Calculated properties

GeSiO4 in P21, no. 4, +1.5% [100] uniaxial strain; MACE-MPA-0+D3(BJ) (machine-learned potential); strain energy per atom 0.481 meV/atom; longitudinal stress in uniaxial tension (+) or compression (−) 0.665 GPa
CdHgSe2 in P-4m2, no. 115; DFT-PBEsol; mass per unit volume 6.841 g/cm3; ⟨dNN⟩ 2.643 Å; cell parameter a 4.328 Å; lattice parameter c 6.103 Å; average distance from the Se site to its 4 nearest neighbors 2.648 Å
Li2TaNbO6 in R3, no. 146, (0001) in-plane biaxial strain of +2%; GLLB-SC (remark: doubtful); me* 1.82 m_0
Zr3Ag in Pm-3m, no. 221, -1.5% (001) biaxial strain, out-of-plane dimension fixed; EAM (force field); min. optical phonon freq. at Γ (imag. as negative) 124.8 cm^-1
CsLaSb2O7 in P4/mmm, no. 123; r²SCAN+rVV10; calculated bandgap energy 0.76 eV
Zr3Si3N8 in R3, no. 146; TPSS; calculated direct gap Eg,dir 2.591 eV
WPt in P4/mmm; PET-OMat-S (machine-learned potential); heat of formation -0.18 eV atom⁻¹
tantalum(III) nitride in P63/mmc, no. 194; DFT-PBEsol; volume per atom 10.6 Å³/atom [expt.: volume 9.89 Å³/atom (diffraction)]
CrMnSe2 in P-3m1, at 10 GPa; DFT-PBE (remark: not the ground state); net magnetization 1.74 μB/atom
Sc2PCl3 in P4/mmm; PET-MAD-S 1.6 (machine-learned potential) (remark: without LO-TO splitting); highest-frequency Γ mode without LO–TO splitting 280 cm^-1
BaSrRu2O6 in Imm2, no. 44; revPBE; density of states within about 0.2 eV of the Fermi energy 0.403 states/eV per atom; degree of spin polarisation around EF -41.35 %; maximum spin magnetic moment on a single atom 1.253 μ_B
marcasite FeTe2 in Pnnm; DFT-PBEsol; cell parameter a 5.164 Å; b lattice parameter 6.156 Å; lattice parameter c 3.834 Å; mass per unit volume 8.476 g/cm3; ⟨dNN⟩ 2.514 Å [expt.: a = 5.29, b = 6.27, c = 3.86 Å (on the paper's own axes), density 8.094 g/cm³ (frohbergite, X-ray)]
W2Mo2S7Se in P3m1, no. 156, -1.5% (0001) biaxial strain, out-of-plane dimension fixed; GFN1-xTB (tight binding); hole effective mass mh* harmonically averaged over directions 0.844 m_0; strain energy per atom 5.341 meV/atom; mean in-plane normal stress in the tension-positive convention -3.371 GPa
LiCuO in C2/c, at 2.5 GPa; DFT-r2SCAN; volume per atom 10.9 Å³/atom [expt.: LiCuO (I4/mmm) at ambient pressure: volume 11.50 Å³/atom (diffraction)]
Sc2InN3 in P-3m1, no. 164, at 1.5 GPa; MS2; me* 0.52 m_0
cubic perovskite barium metatitanate; GLLB-SC; calculated direct gap Eg,dir 3.818 eV [expt.: band gap 3.41 eV (thermal gap from high-temperature equilibrium conductivity (above 600 C), conductivity minimum vs PO2)]
HfZrW2P4 in Pmm2, no. 25, (010) in-plane biaxial strain of -1.5%; DFT-r2SCAN; largest W–ligand distance in the first coordination shell 2.531 Å; lattice strain perpendicular to the (010) planes 1.273 %
Rb2PdC2 in P-3m1, no. 164; GW (G0W0@LDA); calculated bandgap energy 2.15 eV [expt.: optical gap 2.77 eV (at the absorption edge's inflection point, at an unstated temperature, by diffuse reflectance, on a powder)]
Dy5Co2In4 in Pbam, no. 55; DFT-PBE; volume per atom 23.3 Å³/atom
rock salt indium mononitride in Fm-3m, no. 225; DFT-PBE; volume per atom 13.0 Å³/atom [expt.: InN (P63mc): volume 15.39 Å³/atom (diffraction)]
WTiO4 in I-4m2, no. 119; DFT (LDA); density of states within about 0.2 eV of the Fermi energy 0.289 states/eV per atom
NbNi9Al2 in P4/mmm, no. 123; DFT-PBE; heat of formation -0.41 eV atom⁻¹
CrTiN2 in P4/mmm, no. 123; SevenNet-l3i5 (machine-learned potential); min. optical phonon freq. at Γ (imag. as negative) 120.5 cm^-1
PdNiAl4 in P4/mmm; PET-OMat-S (machine-learned potential); heat of formation -0.45 eV atom⁻¹